DFT results

CuLaOTe(100) surface [P4/nmm] (6.3 Å film) was studied in DFT-PBE, where its avg. NN distance rNN equals 2.427 angstrom, its slab thickness between the outermost nuclei equals 4.688 angstrom and its minimum atomic pair distance r_min equals 2.254 angstrom.
Within DFT-PBE, MoZrN2(11-20) surface [P-6m2] (4.5 Å film) is found to have an avg. NN distance rNN of 2.057 angstrom, a slab thickness between the outermost nuclei of 3.049 angstrom and a minimum atomic pair distance r_min of 2.028 angstrom.
CoMnGe(11-20) surface [P63/mmc] (8.0 Å film) was studied in DFT-PBEsol, where its WF equals 4.77 eV.
TaCuO3(11-20) surface [R-3c] (10.3 Å film) was studied in RPBE, where its calculated bandgap energy equals 1.30 eV. Experimentally, bulk TaCuO3 (R-3c) has a band gap of 2.23 eV (powder, diffuse reflectance).
The (11-20) surface of NaSbSSe [R3m] (6.1 Å film) was studied in PET-OMat-S (machine-learned potential), where its surface energy per unit area equals 0.39 J/m^2.
Ge3Si12P [P1] (far pair) was studied in GFN1-xTB (tight binding), where its E_int of the pair (< 0 for attraction) equals -0.034 eV.
The neutral Y vacancy (V_Y) in half-Heusler BiPtY (24-atom cell, from the pure elements) was studied in PET-OMat-S+D3(BJ) (machine-learned potential), where its formation enthalpy equals 4.41 eV.
TiAs(11-20) surface [P63/mmc] (7.3 Å film) was studied in PW91, where its WF equals 4.28 eV.
Within DFT-r2SCAN, bcc In(001) surface (11.2 Å film) (remark: doubtful) is found to have an electronic density of states near the Fermi level (within about 0.2 eV) of 0.478 states/eV per atom.
VTiO4(100) surface [Cmmm] (6.4 Å film) was studied in DFT-PBE (remark: doubtful: it includes the strain energy of another functional's geometry), where its surface energy per unit area equals 0.18 J/m^2.
Within WC, rock-salt ZrN(110) surface [Fm-3m] (11.4 Å film) is found to have an electronic density of states near the Fermi level (within about 0.2 eV) of 0.422 states/eV per atom.
The neutral Sb vacancy (V_Sb) in Al3SbP2 [Cc] (36-atom cell) was studied in DFT-r2SCAN, where its mean outward relaxation of the nearest neighbours around the defect equals -0.227 angstrom and its maximum host-atom displacement equals 0.756 angstrom.
Within PBE+D3, the (11-20) surface of InAlN2 [P3m1] (9.9 Å film) (remark: doubtful: it includes the strain energy of another functional's geometry) is found to have a surface energy per unit area of 1.63 J/m^2.
B2 CuY(110) surface (14.7 Å film) was studied in DFT-r2SCAN (remark: doubtful: it includes the strain energy of another functional's geometry), where its surface energy per unit area equals 1.17 J/m^2.
A neutral Cr vacancy in AuCrS2 [R-3m] (32-atom cell) was studied in DFT-PBEsol, where its mean outward relaxation of the nearest neighbours around the defect equals 0.048 angstrom and its maximum host-atom displacement equals 0.240 angstrom.
Within DFT-PBEsol, FeNi3(100) surface [I4/mmm] (5.2 Å film) is found to have a surface energy per unit area of 2.75 J/m^2.
Within DFT-PBE, the (001) surface of EuTe [Fm-3m] (15.9 Å film) (remark: doubtful: it includes the strain energy of another functional's geometry) is found to have a surface energy per unit area of 0.23 J/m^2.
Within r²SCAN+D3(BJ)-ATM, a nanosheet of BiSbS3 [P21/m] (2 layers) is found to have a conduction band minimum below the vacuum level of 5.05 eV.
Within DFT-PBE, orthorhombic NiGe(100) surface (10.8 Å film) is found to have an electronic density of states near the Fermi level (within about 0.2 eV) of 0.477 states/eV per atom.
ferroelectric TaLiO3 [R3c] was studied in DFT-r2SCAN, where its mean clamped-ion dielectric constant equals 4.628, its long-wavelength index of refraction (isotropic average) equals 2.151 and its Δn (ne − no) equals 0.009. In experiments on TaLiO3 (R3c), the electronic permittivity is 4.497 (single crystal, in the basal plane, 300 K, polarized infrared reflectivity), the refractive index is 2.176 (trigonal, at 633 nm) and the size of the birefringence is 0.002 (stoichiometric composition).
Within DFT-PBEsol, La2BaCl8 [C2/m] is found to have a formation energy of -2.49 eV atom⁻¹.
Within DFT-PBE, Al2Ga2Sb3As(11-20) surface [R3m] (8.7 Å film) is found to have an ionisation energy of 4.80 eV.
Mn-site Mo (Mo_Mn) in AlMn2B2 MAB phase (10% Mo) was studied in AM05, where its electronic density of states near the Fermi level (within about 0.4 eV) equals 0.650 states/eV per atom, its spin polarisation in the vicinity of the Fermi level equals 8.66 %, its net spin magnetization integrated over the cell equals 1.738 μ_B and its largest single-site spin moment (m_max) equals 0.273 μ_B.
Within DFT (LDA), CdAuSb [F-43m] is found to have an average volume per atom of 23.1 A^3/atom.